Computed values

With GFN1-xTB (tight binding), we obtain for InGa2P3 (Cm, #8) (+2.25% [100] uniaxial strain) a volume of 23.7 Å³ per atom.

With PBE, we obtain for LaYGa2O6 (P4/mmm) a lattice constant a of 3.877 Å, a lattice constant c of 7.750 Å, a density of 6.602 g/cm³ and a mean distance to the nearest neighbour of 2.089 Å.

Calculations on L12 trinickel silicide (under biaxial strain of +1.2% in the (111) plane) with PET-OMat-S (machine-learned potential) (remark: without LO-TO splitting) yield a highest zone-center phonon frequency of 314 cm⁻¹.

With PBEsol, we obtain for CoAgAl2 (P4/mmm, #123) (under biaxial strain of -2.4% in the (001) plane) a lowest optical phonon at the zone centre (negative if imaginary) of 84.81 cm⁻¹.

Calculations on ZnCo2S4 (Fd-3m, #227) (under biaxial strain of -1.2% in the (110) plane) with PET-OMAD-S (machine-learned potential) yield an energy relative to the unstrained cell of 2.683 meV/atom and a mean in-plane stress, positive in tension of -2.458 GPa.

With PET-OMat-S (machine-learned potential), we obtain for NiSnH3 (Cmcm, #63) (remark: doubtful: it includes the strain energy of another functional's geometry) a formation energy of 0.12 eV per atom.

With PBEsol, we obtain for monoclinic barium bismuthate (C2/m, #12) ((010) biaxial strain, ε∥ = +2.4%, ε⊥ = 0) a density of states within about 0.2 eV of the Fermi level of 0.037 states/eV per atom, an energy relative to the unstrained cell of 14.43 meV/atom and a mean in-plane stress, positive in tension of 5.885 GPa.

With PBE, we obtain for rock-salt hafnium mononitride an elastic constant C44 of 127.4 GPa, a Poisson's ratio (Hill average) of 0.247, a longitudinal speed of sound in a polycrystal of 5.946 km/s, a transverse speed of sound in a polycrystal of 3.445 km/s and an elastic Debye temperature of 503.3 K. As measured, it has a C44 of 150 GPa (rock salt), a Poisson's ratio of 0.25 (cubic) and a Debye temperature of 291 K (NaCl type, 298 K, diffraction, X-ray Debye-Waller factors).

Calculations on Ru2CO (P-6m2, #187) with LDA (remark: doubtful: it includes the strain energy of another functional's geometry) yield a formation energy of 0.07 eV per atom.

Calculations on zinc-blende GaP (F-43m) with HSE06+D3(BJ) yield a computed band gap of 2.34 eV. In the lab, it shows a band gap of 2.25 eV (zincblende, 300 K).

With PBE, we obtain for IrAgCu4 (Pm, #6) a volume of 13.3 Å³ per atom.

With MACE-MPA-0 (machine-learned potential), we obtain for Pt3Ni4Ge3Si (P3m1, #156) (under biaxial strain of +1.6% in the (0001) plane) an energy relative to the unstrained cell of 2.260 meV/atom and a mean in-plane stress, positive in tension of 1.624 GPa.

Calculations on YSc2InN4 (Cmme, #67) with PET-MAD-S 1.6+D3(BJ) (machine-learned potential) yield a volume of 12.4 Å³ per atom.

Calculations on BaFe2P2O8 (P-1, #2) (+1.6% [010] uniaxial strain) with r2SCAN yield a volume of 12.2 Å³ per atom.

Calculations on Co2OS (R-3m) (no spin) with PBEsol yield a computed band gap of 0.00 eV.

Calculations on Sn2ZrSiO6 (Amm2, #38) with r2SCAN yield a volume of 13.4 Å³ per atom.

Calculations on niobium phosphide (NbP) (F-43m, #216) with PET-OMat-S (machine-learned potential) yield a volume of 21.8 Å³ per atom.

With r2SCAN, we obtain for lithiophilite (LMP) (+1.5% [001] uniaxial strain) (remark: not the ground state) a net magnetic moment of 0.71 μB per atom.

Calculations on A-lanthana (under biaxial strain of +2.25% in the (0001) plane) with PBE+D3(BJ) yield a computed band gap of 3.58 eV. In the lab, unstrained La2O3 (P-3m1) shows a band gap of 6.0 eV (approximate).

Calculations on SrBi2O6 (P-31m, #162) (uniaxially strained by +3% along [0001], zero transverse strain) with PBEsol yield an energy relative to the unstrained cell of 2.975 meV/atom and a uniaxial stress, positive in tension of 2.277 GPa.

Calculations on Pb4C3Ge (P3m1) with LDA yield a density of states within about 0.2 eV of the Fermi level of 0.271 states/eV per atom.

With PBE, we obtain for Ca3MgF8 (Cmmm) (-3% biaxial strain in the (010) plane) a longest distance from Mg to its first shell of neighbours of 2.249 Å and a strain normal to the (010) plane of 1.526 %.

With PBE0@PBE, we obtain for K2BiSbO6 (R3, #146) ((10-10) biaxial strain, ε∥ = -4.5%, ε⊥ = 0) a computed smallest direct gap of 4.072 eV.

Calculations on In2Ga3P2As3 (Imm2, #44) (uniaxially strained by -4.5% along [001], zero transverse strain) with PBEsol yield a mean electron effective mass of 0.06 electron masses.

With rSCAN, we obtain for hcp ruthenium metal (under biaxial strain of +2.25% in the (10-10) plane) a computed band gap of 0.00 eV. Experimentally, unstrained Ru (hexagonal, P63/mmc) has a band gap of 0 eV (a metal, no gap).

Calculations on an ultrathin sheet of arsenic(III) sulfide (As2S3) (uniaxially strained in-plane by -2%, normal to a shortest lattice vector) with PBEsol yield a lowest optical phonon at the zone centre (negative if imaginary) of 32.62 cm⁻¹.

Calculations on Mn3Ir (P63/mmc, #194) with PW91 yield a volume of 11.7 Å³ per atom.

With WC, we obtain for ZrNiSi2 (P4/mmm, #123) (lattice fixed to that of TiNiSi2) a density of states within about 0.2 eV of the Fermi level of 0.390 states/eV per atom, a mean Fermi velocity of 5.322 10⁵ m/s and a largest spin moment on one atom of 0.000 μB.

Calculations on MgZnW2O8 (P2, #3) with PBE yield a shortest distance from Mg to its first shell of neighbours of 2.084 Å and a longest distance from Mg to its first shell of neighbours of 2.181 Å.

Calculations on Li16Ta2N8O (R-3, #148) (under biaxial strain of +1.5% in the (0001) plane) with MACE-MPA-0 (machine-learned potential) yield a volume of 10.1 Å³ per atom.

Calculations on GeSi3 (Pmn21, #31) (under biaxial strain of +1.5% in the (010) plane) with PBEsol yield a lowest optical phonon at the zone centre (negative if imaginary) of 96.18 cm⁻¹.

With LDA, we obtain for Pt2Mo-type VNi2 (Immm, #71) (under biaxial strain of -1.5% in the (100) plane) a volume of 10.5 Å³ per atom. When unstrained VNi2 (Immm) is measured, the volume is 11.57 Å³/atom (diffraction).